crystal  symmetry  system  method  remark  result  measured
cubic silicon pyrophosphate  Pa-3, no. 205  -  HSE06  the highest of several  ωLO(Γ) 1364 1/cm  -
CaAl4O7 (CA2)  C2/c, no. 15  -  B3LYP  -  E_f -3.46 eV per atom  formation enthalpy = -4004 kJ/mol (298 K)
stibnite (antimony(III) sulfide)  -  -  r²SCAN+D4  -  highest zone-center phonon frequency with LO-TO splitting 348 1/cm  -
Ti3AlC2 (titanium aluminum carbide 312)  P63/mmc, no. 194  -  vdW-DF2  -  isotropic modulus of rigidity 114 GPa; aggregate Young's modulus 270 GPa; isotropic Poisson's ratio 0.180; elastic constant C11 314 GPa; elastic constant C12 65.6 GPa; elastic constant C13 60.2 GPa  shear modulus = 124 GPa (295 K, pulse-echo ultrasound), Young's modulus = 297 GPa, Poisson's ratio = 0.2
chalcopyrite copper indium sulfide  I-42d, no. 122  single point on the r2SCAN geometry  HSE06  -  calculated bandgap 1.20 eV  band gap = 1.55 eV (chalcopyrite, single crystal, 4.2 K, photoluminescence)
BaTe4O9  C2/c, no. 15  -  HSE06  -  E_f -1.32 eV per atom  -
PbCl2-type ThS2  Pnma  -  SCAN  -  a-axis length 7.268 angstrom; b lattice parameter 4.299 angstrom; lattice parameter c 8.629 angstrom  a = 7.263, b = 4.267, c = 8.617 Å (diffraction, on the paper's own axes)
RbSc(SeO3)2  P63mc  on the r2SCAN structure  CAM-B3LYP  -  calculated bandgap 9.14 eV  optical gap = 4.9 eV (298 K, UV-vis diffuse reflectance)
UB4 (uranium tetraboride)  P4/mbm, no. 127  -  PBE  -  cell volume per atom 9.8 A^3/atom  volume = 9.97 Å³/atom (diffraction)
DyCuGe  P63mc, no. 186  -  vdW-DF2  -  E_f -0.59 eV per atom  -
Heusler Ru2TiSn  Fm-3m  -  r²SCAN+rVV10  -  cohesive energy per atom 6.11 eV per atom  -
CsTa3O6(SeO3)2  P-3m1, no. 164  -  r²SCAN+D4  -  E_f -2.35 eV per atom  -
BeBr2 (beryllium bromide)  Ibam, no. 72  -  HSE06+D3  -  calculated Eg^dir 6.68 eV  -
cementite (Fe3C)  Pnma  -  LDA  -  μ_spin(Fe) 0.56 μ_B  -
CdCl2-type cobalt dichloride  -  structure optimized with r2SCAN+rVV10+U  G0W0 from HSE06  -  calculated Eg^dir 5.66 eV  optical gap = 3.35 eV (single crystal, charge-transfer absorption edge)
CsSnI3 (cesium tin triiodide)  Pnma, no. 62  -  HSE06  it relaxed far from the starting structure  calculated bandgap 1.22 eV  -